First-principles data

HSE06@PBE gives GaAlAsSb (R3m) a computed E_gap of 1.01 eV.
WC gives cubic perovskite CaSnO3 (Pm-3m) a lowest zone-center optical phonon frequency (negative if imaginary) of -154.6 cm-1.
rVV10 predicts that PbSnO2 (Cmc21) (at 3 GPa) (remark: doubtful: the k-points may have missed a band edge, or a crossing of bands) has an electron band mass of 0.24 mₑ.
r²SCAN predicts that AgZn (#166) has an electronic density of states near the Fermi level (within about 0.2 eV) of 0.277 states/eV per atom.
As measured, HfO2 (monoclinic, P21/c) has a smallest direct gap of 5.61 eV (powder, 300 K, diffuse reflectance). PBE gives HfO2 (hafnium(IV) oxide) (#154) a computed lowest direct bandgap of 4.619 eV.
PBE predicts that LiZn2Tl (#139) has a ρ of 7.649 g/cc, an average nearest-neighbour interatomic distance of 2.945 angstrom, a length of lattice vector a of 4.165 angstrom, a length of lattice vector c of 8.560 angstrom and an average distance from the Zn site to its 12 nearest neighbors of 2.973 angstrom.
Experiment gives unstrained Lu2S3 (R-3c) a band gap of 3.2 eV. PBEsol gives ε-lutetium sesquisulfide (-1% [11-20] uniaxial strain) a computed E_gap of 2.27 eV.
HSE06 gives K3GaS3 (P21/c) a computed lowest direct bandgap of 3.837 eV.
As measured, unstrained BaTiO3 (R3m) has a volume of 12.83 Å³/atom (diffraction). MACE-MPA-0 (machine-learned potential) gives rhombohedral barium metatitanate (+1% [0001] uniaxial strain) an average volume per atom of 13.6 Å³/atom.
PBE+rVV10L predicts that Pb2LaNbO6 (#225) has an electron band mass of 0.28 mₑ.
PET-MAD-S 1.6 (machine-learned potential) predicts that ordered Ge1.5Si1.5N4 (#5) (-0.5% [100] uniaxial strain) has an average volume per atom of 10.3 Å³/atom.
In the lab, SrHfO3 (monoclinic) shows a formation enthalpy of -1827 kJ/mol, or -3.787 eV/atom. PBE predicts that SrHfO3 (strontium hafnium oxide) (#74) has a formation energy per atom of -3.41 eV/atom.
PBEsol predicts that ordered CaZr0.5Ti0.5O3 (#123) (in the Sr2ZrTiO6 lattice) (remark: doubtful) has a hole conductivity effective mass (directional harmonic mean) of 1.473 mₑ.
PBE+D3(BJ) gives ordered SnS1.25Te0.75 (#8) a length of lattice vector a of 25.36 angstrom, a b-axis length of 3.807 angstrom, a length of lattice vector c of 6.617 angstrom, a ρ of 5.434 g/cc, an average nearest-neighbour interatomic distance of 2.685 angstrom and an angle β between the conventional lattice vectors a and c of 103.1 deg.
PBE predicts that ordered BaZr0.5Ti0.5O3 (#38) (under biaxial strain of +1% in the (100) plane) (remark: without LO-TO splitting) has a top zone-centre optical mode of 692 cm-1.
Measurements on unstrained Ti (P63/mmc) find a volume of 17.66 Å³/atom (diffraction). spline MEAM (force field) gives fcc titanium (+1.6% [110] uniaxial strain) an average volume per atom of 17.9 Å³/atom.
PBE gives ordered Zn0.25Cd0.75S (#215) (atomic ordering with P-43m symmetry) a computed E_gap of 1.21 eV.
MACE-MPA-0 (machine-learned potential) predicts that NiRhCo2 (#166) has a second-order elastic constant C44 of 93.05 GPa, a Poisson's ratio (Voigt–Reuss–Hill average) of 0.277, an isotropic aggregate VP of 6.015 km/s, a polycrystalline shear wave velocity of 3.339 km/s and a Debye temperature ΘD from the average sound velocity of 482.1 K.
PBE predicts that ordered Zr0.5Ti0.5Si2 (#38) has a first-shell Ti bond distance (max.) of 2.799 angstrom.
vdW-DF2 predicts that Sn4S3Se2Te3 (Pm) (-2.4% uniaxial strain along [010]) (remark: doubtful: it includes the strain energy of another functional's geometry) has an E_strain of 17.98 meV per atom.
r²SCAN predicts that ZrTaSiGe (#25) has a ρ of 8.898 g/cc, an average nearest-neighbour interatomic distance of 2.662 angstrom, a length of lattice vector a of 3.737 angstrom, a b-axis length of 7.663 angstrom, a length of lattice vector c of 4.860 angstrom and an average distance from the Ta site to its 12 nearest neighbors of 2.920 angstrom.
PBE predicts that TiCd2 (#194) has a net magnetic moment μ of 0.46 μB/atom.
BLYP predicts that ordered AlP0.75As0.25 (#160) has an electron band mass of 0.35 mₑ.
PBE gives Ga2PAs (Cm) a bulk modulus K of 69 GPa.
PBE gives CoNiGeSi (#26) (+1.5% [100] uniaxial strain) a length of lattice vector a of 3.321 angstrom, a b-axis length of 5.874 angstrom, a length of lattice vector c of 5.244 angstrom, a ρ of 7.088 g/cc, an average nearest-neighbour interatomic distance of 2.309 angstrom and a d_min(Ni–first shell) of 2.292 angstrom.
PET-OMAD-S (machine-learned potential) predicts that Zr2TiN3 (#10) has a formation energy per atom of -1.92 eV/atom.
PBE+D3(BJ) gives GeSSe (#156) an arithmetic mean of the Voigt and Reuss shear moduli of 23.05 GPa, a polycrystalline Young's modulus (Hill) of 57.99 GPa, a second-order elastic constant C11 of 131.2 GPa, a second-order elastic constant C12 of 42.22 GPa, a second-order elastic constant C13 of 16.28 GPa and a second-order elastic constant C33 of 33.85 GPa.
In experiments on MnI2 (trigonal, P-3m1) at ambient pressure, the ordered moment is 4.6 μB (for Mn, 1.3 K). r²SCAN predicts that MnI2 (P-3m1) (at 8 GPa) (remark: not the ground state) has a max. atomic spin moment ms of 4.302 μ_B.
PET-OMat-S (machine-learned potential) gives ordered Ge0.5Si2.5C (#160) an average volume per atom of 15.1 Å³/atom.
WC gives SrPdGa3 (#63) (+3% [100] uniaxial strain) an electronic density of states near the Fermi level (within about 0.2 eV) of 0.303 states/eV per atom.
Experimentally, CaF2 (Fm-3m) has a band gap of 12.2 eV. GW (G0W0@PBE) gives CaF2 (calcium difluoride) (#26) a computed E_gap of 10.22 eV.
PBE gives ordered Sc0.8Al0.2N (#12) (under biaxial strain of -1.5% in the (010) plane) an average volume per atom of 10.7 Å³/atom.